Simulation summary

| Crystal | Symmetry | Case | Method | Computed E_g^dir [eV] | measured |
|---|---|---|---|---|---|
| tetragonal arsenic pentafluoride | I4/m, #87 | +0.5% equibiaxial strain in (001) | HSE06@PBE | 5.896 | - |
| cubic potassium fluoride | Fm-3m, #225 | +1.6% equibiaxial strain in (001) | PBE0@PBE | 9.013 | unstrained KF (rocksalt, Fm-3m): band gap = 10.7 eV |
| wurtzite MgO | P63mc | - | DFT-LDA | 3.536 | MgO (rock-salt, Fm-3m): band gap = 7.8 eV (approximate) |
| SiGe | P3m1 | - | DFT-LDA | 0.634 | - |
| rhombohedral Al4P2AsSb | R3m, #160 | - | r²SCAN | 1.155 | - |
| tetragonal stannic oxide | P42/nmc, #137 | - | HSE06@PBE | 2.365 | SnO2 (P42/mnm): band gap = 3.6 eV (300 K, optical) |
| bixbyite gallia | - | - | DFT-LDA | 2.494 | Ga2O3 (β, C2/m): smallest direct gap = 4.9 eV (ARPES) |
| trigonal CaPbSb4O12 | P-31m, #162 | - | r²SCAN | 3.260 | - |
| monoclinic ZnMg5O6 | C2/m, #12 | +2% equibiaxial strain in (001), other strain components zero | GGA-PBE | 3.356 | - |
| Zn7S6Se | Imm2 | -1% biaxial strain in the (001) plane | r²SCAN | 2.385 | - |
| Sn2SiGeO8 | Immm | +3% biaxial strain in the (001) plane | r²SCAN | 1.021 | - |
| gallium(III) phosphide | - | +3% [110]/[001] shear strain | GW (G0W0 from PBE) | 2.515 | unstrained GaP (F-43m): smallest direct gap = 2.74 eV (approximate) |
| rock-salt ScN | Fm-3m | - | HSE | 1.981 | smallest direct gap = 2.1 eV (rock-salt) |
| monoclinic SnGeSiN4 | Cm, #8 | - | r²SCAN | 1.613 | - |
| Al3P2As | Pmm2 | +1.2% shear strain between [001] and [100] | HSE06@PBE | 2.127 | - |
| monoclinic ordered In0.5Ga0.5N | Cm, #8 | uniaxial strain ε = +0.8% along [100] | PBE+D3(BJ) | 0.343 | In0.5Ga0.5N (alloy, wurtzite, P63mc): band gap = 1.75 eV (film, 295 K, optical absorption) |
| rutile-type silicon dioxide | - | under an applied pressure of 2.5 GPa | HSE06@PBE | 7.660 | SiO2 (P42/mnm) at ambient pressure: optical gap = 8.75 eV (single crystal, 290 K, optical absorption threshold) |
| beta-silicon nitride | - | under an applied pressure of 10 GPa | GFN1-xTB (tight binding) | 5.505 | Si3N4 (cubic spinel, Fd-3m) at ambient pressure: band gap = 4.8 eV (powder, soft X-ray absorption and emission spectroscopy) |
| monoclinic ordered In0.75Al0.25N | Pm, #6 | -0.75% equibiaxial strain in (100) | PBE0@PBE | 1.982 | - |
| cubic RbCsTeI6 | F-43m, #216 | - | HSE | 2.183 | - |
| CdCl2 | R-3m | -1.5% biaxial strain in the (0001) plane | rev-vdW-DF2 | 3.529 | unstrained CdCl2 (R-3m): band gap = 6.4 eV (single crystal, near-normal-incidence reflectance) |
| trigonal ordered Al0.5Ga0.5N | P3m1, #156 | - | rSCAN | 3.193 | - |
| Ga4TeSe3 | P3m1 | +0.75% shear strain between [1-100] and [0001] | DFT-LDA | 0.249 | - |
| trigonal AlSc5In2N8 | P3m1, #156 | - | GGA-PBE | 1.501 | - |